Computed values

- 2H-WS2 in P63/mmc, sheet, 3 layers: DFT-LDA electron affinity (EA) 4.26 eV [observed: WS2 (R3m): electron affinity 3.62 eV (film, 1 layer, inverse photoemission with UPS)]